First-principles data

Formula; Symmetry; Case; Functional; Remark; Result; measured
Hg3Ir4Si; I4/mmm, no. 139; -; r2SCAN meta-GGA; -; bulk modulus B 198 GPa; -
TiZrCa2O6; P4/mmm, no. 123; -; MACE-MPA-0+D3(BJ) (machine-learned potential); without LO-TO splitting; highest phonon wavenumber at q = 0 (without LO–TO splitting) 834 cm^-1; -
LiPtLa2; Pmc21, no. 26; -; PET-OMat-S (machine-learned potential); -; "VRH shear modulus G 12.37 GPa; E_Hill 34.09 GPa; Poisson's ratio (Hill) 0.378; polycrystalline longitudinal sound velocity 2.898 km/s; speed of sound (shear waves, polycrystal) 1.285 km/s; Θ_D (elastic) 144.7 K"; -
Ga2Ti6P; P-62m, no. 189; -; DFT (PBEsol); -; ΔH_f -0.7 eV/atom; -
BiPb2SbTe5; P1, no. 1; -; TM; doubtful: it includes the strain energy of another functional's geometry; ΔH_f -0.2 eV/atom; -
GaMg2; P-62c, no. 190; at 4 GPa; PET-OMat-S (machine-learned potential); -; atomic volume 19 Å^3/atom; GaMg2 (P-62c) at ambient pressure: volume 20.15 Å³/atom (diffraction)
SnZrS2Se2; -; two-dimensional structure; r²SCAN+rVV10; -; calculated energy gap 0.2 eV; -
Ga2Al4N5As; Cm; -; DFT (PBEsol); -; calculated energy gap 0.0 eV; -
AlAg2Ca; P63/mmc, no. 194; -; PET-OMAD-S (machine-learned potential); -; ΔH_f -0.3 eV/atom; -
Ag2TaHf5; P-4m2, no. 115; uniaxial strain ε = +2.4% along [001]; HSE06 hybrid DFT; -; "electronic density of states near the Fermi level (within about 0.2 eV) 0.670 states/eV per atom; elastic strain energy 7.448 meV/atom; uniaxial stress σ (positive in tension) 4.823 GPa"; -
C10H6Cl2N2S2; P-1; at 2 GPa; r²SCAN+D3(BJ)-ATM; -; atomic volume 11 Å^3/atom; C10H6Cl2N2S2 (P-1) at ambient pressure: volume 12.72 Å³/atom (153 K, diffraction)
Sr4Al5La; P4/mmm; -; r²SCAN+rVV10; -; atomic volume 30 Å^3/atom; -